| compound | symmetry | case | functional | remark | result | experimental value |
|---|---|---|---|---|---|---|
| Au3BiTe4 | I4/mmm | - | DFT-PBEsol | doubtful | density of states within about 0.2 eV of the Fermi level 0.536 states/eV per atom | - |
| BaNiCu2 | R3m | - | DFT (LDA) | doubtful: it includes the strain energy of another functional's geometry | formation energy 0.0 eV per atom | - |
| Ag$_{2}$Y$_{3}$La | #123 | +3.6% uniaxial strain along [110] | hybrid DFT (HSE06) | - | density of states within about 0.2 eV of the Fermi level 0.915 states/eV per atom; energy relative to the unstrained cell 6.488 meV/atom; uniaxial stress, positive in tension 2.171 GPa | - |
| Cu$_{4}$CaSbAs | #65 | at 12 GPa | DFT (r2SCAN) | - | lattice constant a 10.24 Å; lattice constant b 10.51 Å; lattice constant c 3.946 Å; density 7.681 g/cm³; mean distance to the nearest neighbour 2.499 Å; shortest distance from Cu to its first shell of neighbours 2.379 Å | - |
| ordered Ga$_{0.75}$Al$_{0.25}$Se$_{0.625}$S$_{0.375}$ | #156 | - | SOGGA | - | mean electron effective mass 0.64 electron masses | - |
| C$_{18}$H$_{4}$F$_{4}$N$_{4}$S$_{4}$ | #2 | at 1 GPa | rVV10 | - | volume 11 Å³ per atom | C18H4F4N4S4 (P-1) at ambient pressure: volume 12.15 Å³/atom (93 K, diffraction) |
| SnPb7Se4Te4 | Pm | -2.4% biaxial strain in the (010) plane, other dimensions held | r2SCAN+rVV10 | - | energy relative to the unstrained cell 13.16 meV/atom; mean in-plane stress, positive in tension -2.991 GPa | - |
| InAu$_{6}$La$_{2}$ | #225 | - | vdW-DF3-opt2 | doubtful | density of states within about 0.2 eV of the Fermi level 0.540 states/eV per atom | - |
| PbBa$_{4}$O$_{5}$ | #79 | - | DFT-PBEsol | doubtful | hole mass (harmonic mean over directions) 1.524 m_e | - |
| TiB (titanium monoboride) | #62 | - | SevenNet-l3i5 (machine-learned potential) | - | volume 11 Å³ per atom | volume 10.67 Å³/atom (diffraction) |
| Ga$_{4}$AgNi | #123 | - | BEEF-vdW | - | volume 18 Å³ per atom | - |
| ThCr2Si2-type Pd$_{2}$BaAs$_{2}$ | - | at 4.5 GPa | DFT-PBEsol | without LO-TO splitting | highest zone-center phonon frequency 198 cm⁻¹ | - |